- rhombohedral BiSbTe3 [R3m, rhombohedral], free-standing 2D crystal, 3-layer: PBE+D3(BJ) average nearest-neighbor distance 3.053 Å, thickness excluding van der Waals radii 27.64 Å, average spacing between neighboring layers 10.09 Å
- orthorhombic Zn5SSe2Te2 [Imm2, orthorhombic], Ga incorporated on the Zn sublattice (site 1 of 5), 20% Ga substitution: DFT (r2SCAN) a-axis length 4.413 Å, cell parameter along the b axis 4.099 Å, unit cell dimension c 27.43 Å, average of the 4 shortest interatomic distances from the doping site 2.475 Å, change in cell volume per atom 2.161 %
- rhombohedral Cs2O (dicesium oxide) [R-3m, rhombohedral]: DFT-PBE volume per atom 39.1 Å3/atom [observed: volume = 33.10 Å³/atom (diffraction)]
- MnPSe3 [C2/m], sheet, 1 layer: rev-vdW-DF2 density of electronic states g(E) within roughly 0.2 eV on either side of the Fermi level 0.408 states/eV per atom, spin polarization near EF 47.41 %, largest atomic spin magnetic moment 4.040 Bohr magnetons
- Sb4S3Te3, Bi incorporated on the Te sublattice (site 1 of 3) in a sheet, 1 of 6 replaced: RPBE (remark: doubtful: it includes the strain energy of another functional's geometry) energy of substitution 1.28 eV
- cubic CsKSe [F-43m, cubic]: revTPSS effective mass of electrons 0.35 m_e
- trigonal WSSe [P-3m1, trigonal], free-standing 2D crystal, 3-layer: HSE06@PBE computed band gap 1.25 eV [observed: WSSe (P3m1): optical gap = 1.89 eV (film, 1 layer, 4 K, reflectance contrast and photoluminescence)]
- rhombohedral Li3Al2 [R-3m, rhombohedral]: DFT-PBEsol a-axis length 4.445 Å, unit cell dimension c 14.09 Å, crystal density 1.546 g/cm^3, average nearest-neighbor distance 2.725 Å, smallest interatomic separation 2.707 Å [observed: a = 4.482, c = 14.18 Å (powder X-ray diffraction)]
- B2 CoAl [Pm-3m], (110) surface, 10.0 Å film: DFT-PBEsol density of electronic states g(E) within roughly 0.2 eV on either side of the Fermi level 0.592 states/eV per atom
- trigonal TaMoN2(10-10) surface [P-3m1, trigonal], 10.0 Å slab: PET-OMAD-S (machine-learned potential) specific surface energy 1.94 J m-2
- trigonal AlWRu(11-20) surface [P3m1, trigonal], 7.1 Å slab: DFT-PBE average nearest-neighbor distance 2.564 Å, vertical distance between the film's topmost and bottommost nuclei 5.666 Å, smallest interatomic separation 2.496 Å
- SrPtSi [P213], neutral Si vacancy, 24-atom cell: DFT-PBE density of electronic states g(E) within roughly 0.4 eV on either side of the Fermi level 0.420 states/eV per atom
- Cd2ZnTe3 [I-4m2]: DFT-PBE a-axis length 4.552 Å, unit cell dimension c 19.45 Å, crystal density 5.546 g/cm^3, average nearest-neighbor distance 2.771 Å, smallest interatomic separation 2.704 Å
- tetragonal LiSbSe2 [P4/nmm, tetragonal], free-standing 2D crystal, 1 ML: hybrid DFT (HSE06) (remark: doubtful: the step to a band edge, which was taken from another method's bands, may not hold here) valence band maximum below the vacuum level 4.63 eV
- rutile SnO2 [P42/mnm], neutral O vacancy, 24-atom cell, Sn-rich: DFT (LDA) (remark: doubtful: it includes the strain energy of another functional's geometry) energy of formation 1.52 eV
- matlockite-type SrFBr(100) surface, 6.3 Å slab: DFT-PBEsol electron affinity χ 1.65 eV
- rhombohedral MgGeO3 (magnesium metagermanate) [R32, rhombohedral]: rigid-ion Morse (force field) volume per atom 9.8 Å3/atom [observed: MgGeO3 (C2/c): volume = 10.88 Å³/atom (293 K, diffraction)]
- Sc3AlN4 [I4/mmm], neutral N interstitial, 32-atom cell: DFT-PBE largest displacement of a host atom 0.606 Å
- Co2AgCu4 [C2/m], (100) surface, 15.8 Å film: PET-OMat-S (machine-learned potential) specific surface energy 1.81 J m-2
- rhombohedral AlInN2(11-20) surface [R3m, rhombohedral], 4.9 Å slab: DFT-PBEsol electron affinity χ 4.45 eV
- tetragonal HfZr2N3 [I4/mmm, tetragonal], neutral missing N atom (next to 4 Hf and 2 Zr), supercell size: 30 atoms: DFT-PBEsol avg. 1NN radial relaxation around the defect (+ outward, − inward) 0.050 Å, largest displacement of a host atom 0.063 Å
- rutile hafnium(IV) oxide(001) surface [P4_2/mnm, tetragonal], 8.0 Å slab: WC valence band maximum below the vacuum level 5.19 eV
- In2O3 [Pbcn], (010) surface, 11.2 Å film: MACE-MPA-0 (machine-learned potential) specific surface energy 1.29 J m-2
- cubic vanadium(IV) carbide, P incorporated on the C sublattice, 1 of 16 replaced: MACE-MPA-0 (machine-learned potential) energy of substitution 0.62 eV